Simulation summary

Sr2Sc2InGa (space group Imma, no. 74) by optPBE-vdW => cell volume per atom 30.6 A^3/atom
CsAgI2 (space group P4/nmm) by GGA-PBEsol => cell volume per atom 40.5 A^3/atom
HgZn2Te3 (space group Imm2, no. 44) by Stillinger-Weber (force field) => cell volume per atom 30.1 A^3/atom
VWSe2Te2 (space group P3m1, no. 156) by rVV10 => cell volume per atom 23.8 A^3/atom
HgGaBr4 (space group P-1, no. 2), at 6 GPa by HSE06+D3(BJ) => cell volume per atom 24.6 A^3/atom
rock salt magnesium selenide by PET-OMat-S (machine-learned potential) => cell volume per atom 20.9 A^3/atom
HfTiVN3 (space group P3m1, no. 156) by PET-OMat-S (machine-learned potential) => cell volume per atom 10.1 A^3/atom
Sc2MnNiAu8 (space group I4/mmm, no. 139) by HSE06 hybrid DFT => cell volume per atom 17.6 A^3/atom
α-AuO2F6, at 2 GPa by vdW-DF-C09 => cell volume per atom 11.8 A^3/atom; vs experiment: AuO2F6 (P-1) at ambient pressure: volume = 13.06 Å³/atom (diffraction)
NbCoNiSi2 (space group F222, no. 22) by HSE06 hybrid DFT (remark: doubtful) => cell volume per atom 12.9 A^3/atom
Sc3Sb2Se (space group Immm) by GGA-PBEsol => cell volume per atom 22.8 A^3/atom
LaRu2Si2N (space group I4/mmm, no. 139), -1.5% uniaxial strain along [110] by HSE06 hybrid DFT => cell volume per atom 15.7 A^3/atom